| Compound | Symmetry | Case | Functional | Remark | Computed smallest direct gap [eV] | measured |
|---|---|---|---|---|---|---|
| wurtzite GaP | - | - | B3LYP | - | 2.583 | GaP (P63mc): band gap 2.19 eV (nanostructure, film, 10 K, photoluminescence excitation) |
| diamond (C) | - | - | GW (G0W0 from PBE) | - | 7.388 | smallest direct gap 7.3 eV (diamond) |
| pyrite-type MgTe2 | - | (111)-plane biaxial strain: +3% | HSE06@PBE | - | 1.812 | - |
| S5Se3Zn8 | P3m1, trigonal | - | HSE06@PBE | - | 2.499 | - |
| tetragonal perovskite O3PbTi | - | (001)-plane biaxial strain: +3% | GW (G0W0 from PBE) | - | 3.187 | - |
| AlInPSb | Pmm2, orthorhombic | shear strain of +1.5% between the [010] and [100] directions | WC | doubtful: the gap is so narrow that the bands may be crossed or inverted | 0.118 | - |
| Al2As5B2In4Sb3 | Amm2, orthorhombic | shear strain of +1.12% between the [100] and [010] directions | r²SCAN | doubtful: the gap is so narrow that the bands may be crossed or inverted | 0.087 | - |
| BP | F-43m, cubic | cell parameters taken from BAs | HSE06 | - | 4.169 | BP (F-43m): smallest direct gap 4.25 eV (film, photo- and electroreflectance) |
| Li4OS3Zr | Cmc2_1, orthorhombic | - | RPBE | - | 2.666 | - |
| AsLa | F-43m, cubic | at a pressure of 1 GPa | LDA | - | 1.258 | - |
| AlCsO2 | Fd-3m, cubic | - | HSE06@PBE | - | 6.230 | - |
| GaInO3 | Cm, monoclinic | +1.6% uniaxial deformation along [001] | PBE | - | 1.248 | unstrained GaInO3 (β-Ga2O3 type, C2/m): band gap 3.3 eV (approximate) |
| MgN2Si | P3m1, trigonal | - | PBEsol | - | 1.470 | MgN2Si (Pna21): smallest direct gap 6.35 eV (film, optical transmittance) |
| GeSeSnTe | Pm, monoclinic | +0.8% uniaxial deformation along [010] | GLLB-SC | - | 0.915 | - |
| MoS2Se2W | P-6m2, hexagonal | - | PBE+D3(BJ) | - | 1.181 | MoS2Se2W (alloy, P63/mmc): optical gap 1.74 eV (nanostructure, UV-Vis absorbance) |
| zinc-blende GaN | F-43m | at 4.5 GPa | GW (G0W0 from LDA) | - | 2.963 | GaN (zincblende, F-43m) at ambient pressure: band gap 3.3 eV (0 K, direct) |
| O6Pb2SnTi | I4mm, tetragonal | at a pressure of 6 GPa | PBE0 | - | 4.509 | - |
| WS2 | P63/mmc | +3.6% biaxial strain in the (0001) plane | GFN1-xTB (tight binding) | - | 1.613 | unstrained WS2 (P63/mmc): smallest direct gap 2.0 eV (300 K, A exciton transition energy, exciton binding not added) |
| AlLiS2 | P3m1, trigonal | - | GW (G0W0 from PBE) | - | 3.286 | - |
| Al8S3Se5 | Pm, monoclinic | +2.4% biaxial strain parallel to (001), zero out-of-plane strain | PBE+D3(BJ) | - | 1.134 | - |
| AlInN2 | P3m1, trigonal | -1.5% uniaxial deformation along [0001] | PBE0@PBE | - | 2.805 | Al0.5In0.5N (alloy, wurtzite, P63mc): optical gap 2.56 eV (film, sputtered on sapphire, degenerate n-type 10^20-10^21 cm-3, Burstein-Moss shifted) |
| Li2O2Pd | Immm, orthorhombic | -2.25% uniaxial deformation along [010] | GW (G0W0 from PBEsol) | - | 3.404 | - |
| B2NP | P3m1, trigonal | +3% uniaxial deformation along [0001] | r²SCAN | - | 0.904 | - |
| Ge2Sc2Se5 | P-3m1, trigonal | - | WC | - | 0.712 | - |